Compound & Space group & Case & Theory & Remark & Result & observed \\
\hline
CaLa$_{2}$S$_{4}$ (calcium lanthanum sulfide) & No. 122 & - & HSE06 & - & calculated band-gap energy 3.0 eV & CaLa2S4 (Th3P4 type, I-43d): band gap 2.7 eV (powder) \\
Ba7SrPt8Te8O48 & P312 & (10-10) surface & r2SCAN & may be polar & surface energy per unit area 1.3 J/m² & - \\
NiCa$_{2}$LiN$_{2}$ & No. 47 & - & r2SCAN & - & E$_{form}$ -0.8 eV per atom & - \\
corundum-type indium(III) oxide & - & carriers: electrons & PBEsol, with the gap widened to HSE06's & - & high-frequency dielectric constant with the band gap corrected to the HSE06 value 4.3; static dielectric constant with the band gap corrected to the HSE06 value 12.2 & - \\
InCd$_{2}$CuS$_{4}$ & No. 82 & - & r2SCAN & - & volume per atom 23 Å³/atom & - \\
In$_{5}$Ni$_{2}$Sc$_{4}$ & No. 55 & - & r2SCAN & - & rigidity modulus 34 GPa; Young's modulus 90 GPa & - \\
chalcopyrite silver thiogallate & - & - & an optimally tuned hybrid with spin-orbit coupling & - & calculated band-gap energy 2.6 eV & band gap 2.6 eV \\
BaSiTeO$_{6}$ & No. 149 & - & HSE06 & - & calculated smallest direct gap 5.65 eV; bandgap calculated with spin–orbit coupling (SOC) 5.44 eV; density 5.17 g/cm3; decomposition energy ΔE$_{d}$ (compound minus competing phases) 24 meV per atom & - \\
Mg$_{3}$LaSb$_{3}$ & No. 148 & - & r2SCAN+rVV10 & - & E$_{form}$ -0.8 eV per atom & - \\
NbTa$_{11}$Ca$_{8}$O$_{38}$(0 0 1) slab & No. 3 & - & r2SCAN & - & surface energy per unit area 1.0 J/m² & - \\
Sn$_{4}$S$_{5}$ & No. 87 & - & r2SCAN+rVV10 & - & E$_{form}$ -0.4 eV per atom & - \\
Au$_{5}$Pd$_{7}$ & No. 115 & - & r2SCAN & - & calculated band-gap energy 0.0 eV & - \\
IrTiGe & No. 62 & - & r2SCAN & - & volume per atom 15 Å³/atom & - \\
BaCu4P2 & R-3m & - & r2SCAN & - & net spin moment 0.0 μB/atom & - \\
L12 Pt$_{3}$Nd & - & - & PBEsol & - & volume per atom 18 Å³/atom & volume 16.72 Å³/atom (diffraction) \\
scheelite samarium vanadate & - & - & HSE06 with spin-orbit coupling where it matters, at 300 K & without spin-orbit coupling & n-type DOS effective mass m$_{d}$* at the HSE06 level 4.25 m₀ & - \\
Y$_{2}$Ge & No. 189 & compare: mixture & RPBE & - & GGA-RPBE energy gap 0.00 eV & - \\
ZnPrAsO & No. 129 & - & HSE06 & 4f levels left out & calculated smallest direct gap 1.51 eV; bandgap calculated with spin–orbit coupling (SOC) 1.40 eV & band gap 1.9 eV (optical) \\
G-phase Co$_{16}$Hf$_{6}$Ge$_{7}$ & - & - & r2SCAN & - & density 11.02 g/cm3; decomposition energy ΔE$_{d}$ (compound minus competing phases) 23 meV per atom; cohesive energy of the solid 5.25 eV per atom; density of states at the Fermi energy 0.38 per eV per atom & - \\
calcium ferrite-type Ti$_{2}$NaO$_{4}$ & - & - & r2SCAN & - & rigidity modulus 88 GPa; Young's modulus 222 GPa & - \\
Pb$_{2}$CsI$_{5}$(1 0 2) slab & No. 140 & - & r2SCAN+rVV10 & - & surface energy per unit area 0.2 J/m² & - \\
Aurivillius-phase SBT & No. 36 & - & HSE06 & - & calculated smallest direct gap 3.81 eV; density 8.60 g/cm3; decomposition energy ΔE$_{d}$ (compound minus competing phases) -12 meV per atom & band gap 3.94 eV (photoconductivity), density 8.801 g/cm³ (from XRD lattice parameters) \\
HgLiAsO$_{4}$ & No. 63 & - & r2SCAN & - & density 6.42 g/cm3; decomposition energy ΔE$_{d}$ (compound minus competing phases) 51 meV per atom; cohesive energy of the solid 3.65 eV per atom & - \\
Cd$_{2}$PdMg$_{2}$(1 0 5) slab & No. 139 & - & r2SCAN & - & surface energy per unit area 0.8 J/m² & - \\